Calculated properties

With optB86b-vdW, we obtain for cubic UO2 a volume of 13 Å³/atom. As measured, it has a volume of 13.63 Å³/atom (diffraction).